First-principles data

Within r²SCAN+D3, AsS2Tl (P2_1/c) is found to have a theoretical minimum direct band gap of 1.97 eV. In experiments on it, the band gap is 1.8 eV (lorandite).

Within PBE0, AgBiP2S6 (P-1) (remark: it relaxed far from the starting structure) is found to have a theoretical minimum direct band gap of 2.99 eV. As measured, it has a band gap of 1.7 eV (powder, 295 K, diffuse reflectance).

Within revPBE, orthorhombic gadolinium orthoferrite is found to have a theoretical minimum direct band gap of 0.74 eV. In experiments on it, the band gap is 2.21 eV (powder, UV-vis absorption).

Within HSE06, CdCsSe3Sm (Cmcm) (remark: 4f levels left out) is found to have a theoretical minimum direct band gap of 3.00 eV. As measured, CdCsSe3Sm (Cmcm) has a band gap of 2.47 eV (single crystal, (010) face).

Within HSEsol, Pb2O3 (P21/c) is found to have a theoretical minimum direct band gap of 2.29 eV.

Within PBE0, cotunnite-type SnCl2 (Pnma) is found to have a theoretical minimum direct band gap of 4.76 eV. In the lab, SnCl2 (Pnma) shows a band gap of 3.9 eV (300 K, diffuse reflectance).

Within r²SCANh, chalcopyrite CdSnAs2 (I-42d) is found to have a theoretical minimum direct band gap of 0.36 eV. In experiments on it, the band gap is 0.26 eV.

Within QSGW with the vertex, B2CsNbO6 (Pmn2_1) (using the r²SCAN-relaxed structure) is found to have a theoretical minimum direct band gap of 7.00 eV.

Ba(IO3)2·H2O (C2/c) was studied in AM05, where its theoretical minimum direct band gap equals 3.75 eV.

trigonal cesium antimony chloride (P321) (r2SCAN+rVV10 optimized structure) was studied in an optimally tuned hybrid with spin-orbit coupling, where its theoretical minimum direct band gap equals 3.81 eV. In the lab, Cs3Sb2Cl9 (orthorhombic beta phase, Pnma) shows an optical gap of 2.98 eV (UV-vis diffuse reflectance).

CdCs2Ge3Se8 (P2_12_12_1) (r2SCAN+rVV10 optimized structure) was studied in HSE06 with spin-orbit coupling, where its theoretical minimum direct band gap equals 2.34 eV. In the lab, it shows a band gap of 2.49 eV (orthorhombic).

Within PBE0, Li2EuGeS4 (I-42m) is found to have a theoretical minimum direct band gap of 2.99 eV.

Within PBEsol, Tl3AsSe3 (R3m) is found to have a theoretical minimum direct band gap of 0.29 eV. Experiment gives it a band gap of 1.3 eV.

Within HSE06 with spin-orbit coupling, sodium lutetium sulfide (R-3m) (using the r²SCAN-relaxed structure) is found to have a theoretical minimum direct band gap of 4.28 eV.

Within G0W0@r²SCAN, plus r²SCAN's shift by spin-orbit coupling, Bi2Cl3Cs3I6 (P-3m1) (r2SCAN+rVV10 optimized structure) is found to have a theoretical minimum direct band gap of 2.88 eV. Measurements on it find a band gap of 2.07 eV.

Within HSE06, scheelite-type hafnium germanate is found to have a theoretical minimum direct band gap of 6.39 eV.